Crystal	Symmetry	Functional	Lattice constant a [Å]	observed
ZrB12	Fm-3m	B3LYP	7.404	a = 7.408 Å